chalcopyrite CdSnAs2 (I-42d) was studied in PBEsol, where its bulk modulus equals 55 GPa.
Within PBE+D3(BJ), rhombohedral Zn3InGaO6 (No. 160) is found to have a hole mass (harmonic mean over directions) of 0.896 m_e.
Within MACE-MPA-0 (machine-learned potential), CaCu2P2 (I4/mmm) is found to have a volume of 15.9 Å³ per atom.
Within PBE, cubic KRbMn2F6 (No. 225) (biaxially strained by +2.25% in the (001) plane, cell otherwise fixed) is found to have a largest spin moment on one atom of 4.418 μB, an energy relative to the unstrained cell of 5.647 meV/atom and a mean in-plane stress, positive in tension of 2.867 GPa.
Within rev-vdW-DF2, a two-dimensional crystal of Pb4SSeTe2 (remark: doubtful) is found to have an electron affinity of 4.27 eV.
tetragonal Ca4P2O (No. 139) ((110) in-plane biaxial strain of +1.5%) was studied in LDA (remark: doubtful), where its mean electronic relative permittivity equals 8.044 and its long-wavelength refractive index (mean over directions) equals 2.836.
orthorhombic CoNi3Ge2Si2 (No. 25) was studied in PBEsol, where its theoretical band gap equals 0.00 eV.
hexagonal Ru3AgS3 (No. 176) was studied in PET-MAD-S 1.6 (machine-learned potential) (remark: without LO-TO splitting), where its highest zone-center phonon frequency equals 405 cm⁻¹.
Within PBEsol, trigonal SnGe3 (No. 164) ((0001) in-plane biaxial strain of +0.8%) is found to have a lattice constant a of 4.195 Å, a lattice constant c of 13.65 Å, a density of 5.373 g/cm³, a mean distance to the nearest neighbour of 2.506 Å, a shortest distance from Ge to its first shell of neighbours of 2.460 Å and a longest distance from Ge to its first shell of neighbours of 2.604 Å.
orthorhombic Li4GeO4 (lithium orthogermanate) (No. 63) was studied in PBEsol, where its volume equals 9.6 Å³ per atom. In experiments on it, the volume is 9.60 Å³/atom (diffraction).
Within PBE, hexagonal HgBiO2 (No. 194) (under an applied pressure of 3 GPa) is found to have a theoretical band gap of 0.00 eV.
Within PBE0, tetragonal germanium(IV) oxide ((001) in-plane biaxial strain of +0.8%) is found to have a theoretical band gap of 3.74 eV. In the lab, unstrained GeO2 (rutile, P42/mnm) shows a band gap of 4.68 eV.
Within PBEsol, tetragonal AgCuIn2Se4 (No. 82) is found to have a density of 5.798 g/cm³, a mean distance to the nearest neighbour of 2.478 Å, a lattice constant a of 5.892 Å, a lattice constant c of 11.83 Å and a mean distance from the In site to its 4 nearest neighbours of 2.618 Å.
orthorhombic W3MoO12 (No. 25) was studied in PBEsol, where its volume equals 13.9 Å³ per atom.
trigonal Nb4BPTe2 (No. 164) ((0001) in-plane biaxial strain of +1.5%) was studied in PBE, where its density of states within about 0.2 eV of the Fermi level equals 0.559 states/eV per atom, its energy relative to the unstrained cell equals 3.306 meV/atom and its mean in-plane stress, positive in tension equals 2.220 GPa.
Within PBEsol, lonsdaleite-type elemental tin is found to have an elastic Debye temperature of 204.1 K. Experiment gives Sn (phase not stated) a Debye temperature of 199 K (limit as T approaches 0 K).